Formula; Symmetry; Case; Theory; Remark; Result; experiment
FeS; No. 187; pressure: 3 GPa; DFT (LDA); not the ground state; "D(E) averaged from about 0.2 eV below to about 0.2 eV above EF 1.041 states/eV per atom; ⟨vF⟩ 2.311 10⁵ m/s; spin polarization near the Fermi level -48.21 %; max. atomic spin moment ms 1.611 Bohr magnetons; E_MAE (easy axis > 0) 0.385 meV/atom; magneto-crystalline anisotropy energy (MAE) per volume (positive values favour an easy axis) 5.196 MJ/m³"; "FeS (NiAs type, P63/mmc) at ambient pressure: magnetic anisotropy constant 0.01 MJ/m³; FeS (hexagonal) at ambient pressure: ordered moment 4 μB (for Fe, neutron diffraction)"
In2Ge2S7; No. 227; -; GAM; doubtful: it includes the strain energy of another functional's geometry; heat of formation 0.06 eV per atom; -
AgBi2S3Cl; No. 11; -; PBE0@PBE; -; calculated band-gap energy 2.02 eV; -
In5SbTe9; P31m; -; DFT (LDA); -; D(E) averaged from about 0.4 eV below to about 0.4 eV above EF 0.392 states/eV per atom; -
Ag2CuInS4; No. 42; -; vdW-DF-cx; -; calculated band-gap energy 0.00 eV; -
Ni8AuCoSn2; No. 156; -; TM; doubtful: it includes the strain energy of another functional's geometry; heat of formation -0.07 eV per atom; -
CH7P7O4; No. 7; biaxially strained by +2% in the (100) plane; rVV10; -; "reciprocal of the direction-averaged inverse hole effective mass 1.085 m_e; E(ε) − E(0) 0.854 meV/atom; average in-plane stress (σxx + σyy)/2 (tensile > 0) 0.494 GPa"; -
V3Nb2; No. 166; -; DFT (PBEsol); -; average volume per atom 14.8 Å³ per atom; -
orthorhombic perovskite CaZrO3; -; pressure: 12 GPa; hybrid DFT (HSE06); -; "d_max from O to its first coordination shell 2.377 Å; relative change in volume ΔV/V0 -6.224 %"; -
C24H18N6; No. 2; biaxially strained by +1.2% in the (010) plane; HSE06+D3; -; d_max from H to its first coordination shell 1.093 Å; -
LuAsO4; No. 141; -; DD-PBE0; -; calculated band-gap energy 6.89 eV; -
Sr3Lu2O5Te; P4/mmm; -; SevenNet-l3i5 (machine-learned potential); -; B0 79 GPa; -
W3MoSe4Te4; No. 6; biaxially strained by +3% in the (001) plane; rev-vdW-DF2; -; average volume per atom 24.5 Å³ per atom; -
Ba2Au3P3; No. 71; -; hybrid DFT (HSE06); -; calculated band-gap energy 0.00 eV; -
Ni2AgCu2Al5; No. 12; biaxially strained by -1.2% in the (010) plane; SevenNet-0 (machine-learned potential); -; average volume per atom 14.2 Å³ per atom; -
HfSn3S5Te3; No. 156; -; DFT (LDA); -; D(E) averaged from about 0.4 eV below to about 0.4 eV above EF 0.275 states/eV per atom; -
ZrPtSb; Pnma; -; PET-OMat-S (machine-learned potential); without LO-TO splitting; highest Γ-point phonon frequency 208 cm^-1; -
CsIBr2; No. 194; -; DFT (r2SCAN); -; CBM effective mass 1.20 m_e; -
ScCuS2; No. 166; -; DFT (r2SCAN); -; elastic constant C44 0.71 GPa; -
UWN4; No. 123; biaxially strained by +0.5% in the (001) plane; DFT (PBEsol); without LO-TO splitting; highest Γ-point phonon frequency 725 cm^-1; -
C2H8FN4O4P; No. 9; -2.4% strain applied along the [001] axis; HSE06+D3; -; "unit-cell parameter a 6.582 Å; b-axis length 7.021 Å; c-axis lattice parameter 15.92 Å; density 1.841 g cm⁻³; avg. NN distance rNN 1.151 Å; shortest P–neighbor distance in the first coordination shell 1.482 Å"; C2H8FN4O4P (Cc): a = 6.657, b = 6.995, c = 16.288 Å (single crystal, 119.8 K, single-crystal X-ray diffraction, on the paper's own axes)
CsScS2; No. 194; pressure: 2 GPa; hybrid DFT (HSE06); -; average volume per atom 24.8 Å³ per atom; -
2H-NbS2; -; -; r2SCAN+D3(BJ); -; B0 53 GPa; NbS2 (phase not stated): bulk modulus 57 GPa
HfZrNi8As4; Cmmm; -2% biaxial strain in the (100) plane; DFT (PBEsol); -; average volume per atom 12.7 Å³ per atom; -